Calculated properties

Experiment gives SnO (P4/nmm) a volume of 18.13 Å³/atom (296 K, diffraction). SnO (space group Fm3̄m, cubic) was studied in rSCAN, where its mean atomic volume equals 16.1 Å^3/atom. ordered In₀.₅Ga₀.₅Se (space group I222, orthorhombic) was studied in PET-OMAD-S (machine-learned potential), where its mean atomic volume equals 24.4 Å^3/atom.